DFT results

1. defect chalcopyrite manganese gallium selenide, -3.6% (001) biaxial strain: HSE06 hybrid DFT volume 24.7 Å³ per atom; vs measured: unstrained MnGa2Se4 (I-4): volume = 24.76 Å³/atom (diffraction)
2. intermetallic TaRh5 (Cmmm, No. 65): DFT (PBEsol) volume 14.0 Å³ per atom
3. rubidium thallium indium telluride (Rb2TlInTe2) (Pm, No. 6): r2SCAN meta-GGA volume 42.3 Å³ per atom
4. gallium aluminum phosphide (GaAl4P5) (R3m, No. 160): GFN1-xTB (tight binding) volume 21.6 Å³ per atom
5. Si2ZrTiO8 (Imm2, No. 44): MACE-MPA-0 (machine-learned potential) volume 10.0 Å³ per atom
6. AgNi4Sn (F-43m): WC volume 13.1 Å³ per atom
7. Mg2NiIr (Fm-3m): vdW-DF2 volume 15.4 Å³ per atom
8. Al4Sb3As (R-3m, No. 166), at 4.5 GPa: r2SCAN meta-GGA volume 20.9 Å³ per atom
9. ecandrewsite (zinc metatitanate), +2.25% axial strain in the [0001] direction: PET-OMat-S+D3(BJ) (machine-learned potential) volume 10.6 Å³ per atom
10. alpha-As2Te3 (C2/m), -2% biaxial strain in the (001) plane: r2SCAN+D4+SOC volume 28.8 Å³ per atom; vs measured: unstrained As2Te3 (C2/m): volume = 28.47 Å³/atom (diffraction)
11. SrAs2O6 (C2/m): DFT (PBEsol) volume 12.9 Å³ per atom
12. Mg2Pt (C2/c): mBEEF volume 16.5 Å³ per atom
13. intermetallic PtSn4 (Ccce, No. 68): DFT (PBEsol) volume 23.4 Å³ per atom; vs measured: volume = 23.39 Å³/atom (diffraction)
14. Na2HgSe2 (I4/mmm), +0.8% biaxial strain in the (001) plane: r2SCAN meta-GGA volume 29.9 Å³ per atom
15. GaInAsSb (P-4m2, No. 115): PET-OMat-S (machine-learned potential) volume 29.9 Å³ per atom
16. intermetallic Nb2VRh (P4/mmm, No. 123), +1.5% (001) biaxial strain: WC volume 15.7 Å³ per atom